Computed values

PBE0@PBE run on 2H-SiC, -0.5% [11-20] uniaxial strain finished: computed bandgap energy = 3.79 eV [expt.: unstrained SiC (2H, P63mc): band gap 3.3 eV]
DFT-PBE run on CoPt2NiAl4 intermetallic in Amm2, under biaxial strain of +1.5% in the (001) plane finished: computed bandgap energy = 0.00 eV
DFT-PBEsol run on CuInS2 (copper indium sulfide), ultrathin sheet finished: computed bandgap energy = 1.07 eV
DFT (LDA) run on Ba2SnTiO6 in Fm-3m finished: computed bandgap energy = 2.64 eV
GW (G₀W₀@LDA) run on KNbO3 in P4mm finished: computed bandgap energy = 2.95 eV
DFT-PBE run on rhombohedral Sb, under biaxial strain of +2.25% in the (11-20) plane finished: computed bandgap energy = 0.00 eV [expt.: unstrained Sb (amorphous): band gap 0.1 eV]
PBE+SOC run on BaNi2As2 in C2/m, +0.8% biaxial strain in the (001) plane finished: computed bandgap energy = 0.00 eV [expt.: unstrained BaNi2As2 (C2/m): band gap 0 eV (a metal, no gap)]
DFT-PBE run on SnSi5Ge6 in Pm, -0.8% [100] uniaxial strain finished: computed bandgap energy = 0.30 eV
HSE06@PBE run on InGaAl2N4 in Pm, -1% biaxial strain in the (001) plane finished: computed bandgap energy = 2.75 eV
GW (G₀W₀@PBE) run on GeSiO4 in P-421m finished: computed bandgap energy = 4.97 eV
PBE+D4 run on NaSrIn3P4 (sodium strontium indium phosphide) in P-43m finished: computed bandgap energy = 0.34 eV
DFT-PBEsol run on MnFePt2 in P4/mmm (remark: not the ground state) finished: computed bandgap energy = 0.00 eV
PBE+D3(BJ) run on WMoS4 (tungsten molybdenum sulfide) in P-6m2, at 0.5 GPa finished: computed bandgap energy = 0.75 eV [expt.: WMoS4 (alloy, P63/mmc) at ambient pressure: band gap 1.4 eV (photoluminescence at ambient conditions)]
DFT-PBE run on AlVO3 (aluminum vanadium oxide) in R3c finished: computed bandgap energy = 0.00 eV
DFT-PBEsol run on HfZr2Nb2N5 (hafnium zirconium niobium nitride) in I4mm, at 10 GPa finished: computed bandgap energy = 0.00 eV
DFT-PBE run on HfZrO4 (hafnium zirconium oxide) in R-3m, in the HfTiO4 lattice finished: computed bandgap energy = 3.84 eV
DFT-PBE run on K2LiOs2O6 (potassium lithium osmium oxide) in R-3, in the Rb2LiOs2O6 lattice finished: computed bandgap energy = 0.00 eV
revPBE run on tetragonal perovskite RuSrO3 in I4/mcm finished: computed bandgap energy = 0.00 eV [expt.: RuSrO3 (phase not stated): band gap 0 eV (metallic, no gap)]
DFT-PBEsol run on AgCu2Ga intermetallic in P4/mmm, (001) biaxial strain, ε∥ = +3%, ε⊥ = 0 finished: computed bandgap energy = 0.00 eV
PW91 run on CdZnAsCl in P-6m2 finished: computed bandgap energy = 0.00 eV
DFT (LDA) run on BaCdW2O8 (barium cadmium tungsten oxide) in I-4 finished: computed bandgap energy = 2.66 eV
GW (G₀W₀@PBE) run on cubic ZrO2 finished: computed bandgap energy = 4.67 eV [expt.: band gap 5.8 eV (cubic fluorite, indirect)]
PBE0@PBE run on Sn3Ge3N8 in Pm finished: computed bandgap energy = 2.77 eV
vdW-DF-C09 run on TaS2 (tantalum sulfide), ultrathin sheet finished: computed bandgap energy = 0.00 eV